{"compound": "Rb2SnBrClI4", "space_group": "I4mm", "method": "r2SCAN", "cell volume per atom [Å^3/atom]": 40.5}
{"compound": "scheelite-type LuVO4", "space_group": "I4_1/a, No. 88", "method": "HSE06", "calculated direct band gap [eV]": 4.075, "measured": "LuVO4 (I41/amd): band gap 3.87 eV (luminescence excitation spectra)"}